First-principles data

Experimentally, Cd0.25Zn0.75O (alloy, P63mc) has a band gap of 2.46 eV (film, near-band-edge luminescence). When ordered Cd0.25Zn0.75O [P3m1, No. 156] is calculated with HSE06, the calculated maximum bandgap in the neighbourhood of the Fermi energy is 1.534 eV and the calculated highest occupied to lowest unoccupied eigenvalue gap is 1.534 eV.
When Bi incorporated on the Sn sublattice (Bi_{Sn}) in KLiSnN2 [P-4m2, No. 115] (sublattice concentration 1/6) is calculated with GGA-PBEsol, the calculated maximum bandgap in the neighbourhood of the Fermi energy is 0.220 eV and the calculated highest occupied to lowest unoccupied eigenvalue gap is 0.000 eV.
We ran HSE06@PBE on a neutral O vacancy (next to 2 Ge and 1 Si) in HfGe2SiO8 [Cmmm] (24-atom cell) and found that its calculated maximum bandgap in the neighbourhood of the Fermi energy is 2.141 eV and its calculated highest occupied to lowest unoccupied eigenvalue gap is 2.141 eV.
When O incorporated on the N sublattice (O_{N}) (site 4 of 4) in ScAl5N6 [R3, No. 146] (sublattice concentration 1/12) is calculated with vdW-DF2, the calculated maximum bandgap in the neighbourhood of the Fermi energy is 3.172 eV and the calculated highest occupied to lowest unoccupied eigenvalue gap is 0.000 eV.
Experiment gives undoped SiC (15R, R3m) a band gap of 2.99 eV. We ran GGA-PBE on P incorporated on the C sublattice (P_{C}) (site 1 of 5) in 15R-carborundum [R3m, No. 160] (sublattice concentration 1/20) and found that its calculated maximum bandgap in the neighbourhood of the Fermi energy is 0.888 eV and its calculated highest occupied to lowest unoccupied eigenvalue gap is 0.000 eV.
When SiSSe [P1, No. 1] is calculated with HSE06@PBE, the calculated maximum bandgap in the neighbourhood of the Fermi energy is 3.499 eV and the calculated highest occupied to lowest unoccupied eigenvalue gap is 3.499 eV.
When C incorporated on the N sublattice (C_{N}) (site 1 of 2) in Sc2InN3 [Immm, No. 71] (sublattice concentration 1/15) is calculated with r²SCAN, the calculated maximum bandgap in the neighbourhood of the Fermi energy is 1.370 eV and the calculated highest occupied to lowest unoccupied eigenvalue gap is 0.000 eV.
When an isolated sheet of Sn3SSe5 is calculated with HSEsol, the calculated maximum bandgap in the neighbourhood of the Fermi energy is 1.534 eV and the calculated highest occupied to lowest unoccupied eigenvalue gap is 1.534 eV.
We ran HSE06@PBE on Sb incorporated on the P sublattice (Sb_{P}) in sodium tetraselenophosphate [P-421c, No. 114] (sublattice concentration 1/4) and found that its calculated maximum bandgap in the neighbourhood of the Fermi energy is 1.838 eV and its calculated highest occupied to lowest unoccupied eigenvalue gap is 1.838 eV.
When a neutral In-on-Al antisite defect (In_{Al}) in InGaAlAs3 [P3m1, No. 156] (24-atom simulation cell) is calculated with AM05, the calculated maximum bandgap in the neighbourhood of the Fermi energy is 0.243 eV and the calculated highest occupied to lowest unoccupied eigenvalue gap is 0.243 eV.
Experimentally, undoped Si3N4 (amorphous) has a band gap of 5.0 eV (stoichiometric). We ran r²SCAN on Bi incorporated on the Si sublattice (Bi_{Si}) in willemite-II trisilicon tetranitride (sublattice concentration 1/12) and found that its calculated maximum bandgap in the neighbourhood of the Fermi energy is 1.767 eV and its calculated highest occupied to lowest unoccupied eigenvalue gap is 0.287 eV.
We ran PBEsol+D3(BJ) on Sb incorporated on the Ge sublattice (Sb_{Ge}) (site 2 of 2) in ordered Ge0.75Si0.25O2 [Cmmm, No. 65] (sublattice concentration 1/6) and found that its calculated maximum bandgap in the neighbourhood of the Fermi energy is 1.248 eV and its calculated highest occupied to lowest unoccupied eigenvalue gap is 0.000 eV.
We ran LDA on a neutral H interstitial in Al2PAs [P3m1] (48-atom cell) and found that its calculated maximum bandgap in the neighbourhood of the Fermi energy is 1.049 eV and its calculated highest occupied to lowest unoccupied eigenvalue gap is 0.000 eV.
We ran GGA-PBEsol on Sn incorporated on the In sublattice (Sn_{In}) in InAlO3 [R32, No. 155] (doped with 25% tin) (remark: doubtful: the k-mesh, or the interpolation on it, may be too coarse) and found that its calculated maximum bandgap in the neighbourhood of the Fermi energy is 1.910 eV.
As measured, undoped SiO2 (amorphous, fused silica) has a band gap of 9.0 eV (298 K). When a neutral O interstitial (O_{i}) in silicon dioxide [P6322, No. 182] (36-atom simulation cell) is calculated with GGA-PBE, the calculated maximum bandgap in the neighbourhood of the Fermi energy is 4.031 eV and the calculated highest occupied to lowest unoccupied eigenvalue gap is 0.000 eV.
When ordered ScIn0.5Al0.5O3 [R3, No. 146] is calculated with HSE06, the calculated maximum bandgap in the neighbourhood of the Fermi energy is 5.529 eV and the calculated highest occupied to lowest unoccupied eigenvalue gap is 5.529 eV.
We ran PBE+D3(BJ) on Sb incorporated on the S sublattice (Sb_{S}) (next to 3 Ga) in ordered In0.25Ga0.75Se0.5S0.5 [P3m1, No. 156] (doped with 12.5% antimony) and found that its calculated maximum bandgap in the neighbourhood of the Fermi energy is 0.543 eV and its calculated highest occupied to lowest unoccupied eigenvalue gap is 0.000 eV.
In experiments on WMoS4 (alloy, P63/mmc), the band gap is 1.4 eV (photoluminescence at ambient conditions). When WMoS4 [P-6m2] is calculated with PBE0, the calculated maximum bandgap in the neighbourhood of the Fermi energy is 2.057 eV and the calculated highest occupied to lowest unoccupied eigenvalue gap is 2.057 eV.
When ordered Ga0.5Al0.5As0.5Sb0.5 [Pmm2, No. 25] (in-plane biaxial strain of -3%, (001)-oriented, i.e. {001} in the tetragonal setting) is calculated with HSE06, the calculated maximum bandgap in the neighbourhood of the Fermi energy is 0.739 eV and the calculated highest occupied to lowest unoccupied eigenvalue gap is 0.739 eV.
As measured, undoped ZnTe (F-43m) has a band gap of 2.26 eV (298 K). We ran PBE+D3 on a neutral Zn vacancy (V_{Zn}) in zinc telluride [I-4m2, No. 119] (32-atom supercell at +1.5% (001) epitaxial strain) and found that its calculated maximum bandgap in the neighbourhood of the Fermi energy is 1.229 eV and its calculated highest occupied to lowest unoccupied eigenvalue gap is 0.000 eV.
When Zr incorporated on the Nb sublattice (Zr_{Nb}) (site 2 of 2) in LaYNb2O8 [C2, No. 5] (doped with 25% zirconium) is calculated with GGA-PBEsol, the calculated maximum bandgap in the neighbourhood of the Fermi energy is 3.583 eV and the calculated highest occupied to lowest unoccupied eigenvalue gap is 0.000 eV.
Measurements on MgTe (P63mc) find a band gap of 3.49 eV (β, wurtzite, direct). When wurtzite magnesium telluride [P63mc, No. 186] is calculated with PBE0, the calculated maximum bandgap in the neighbourhood of the Fermi energy is 3.920 eV and the calculated highest occupied to lowest unoccupied eigenvalue gap is 3.920 eV.
Measurements on undoped CdS (phase not stated) find a band gap of 2.4 eV (bulk macrocrystals). When Sb incorporated on the Cd sublattice (Sb_{Cd}) in cadmium(II) sulfide [P-3m1, No. 164] (sublattice concentration 1/18) is calculated with r²SCAN, the calculated maximum bandgap in the neighbourhood of the Fermi energy is 0.766 eV and the calculated highest occupied to lowest unoccupied eigenvalue gap is 0.000 eV.
We ran r2SCAN+D4 on KO3Br [R3m, No. 160] and found that its calculated maximum bandgap in the neighbourhood of the Fermi energy is 4.364 eV and its calculated highest occupied to lowest unoccupied eigenvalue gap is 4.364 eV.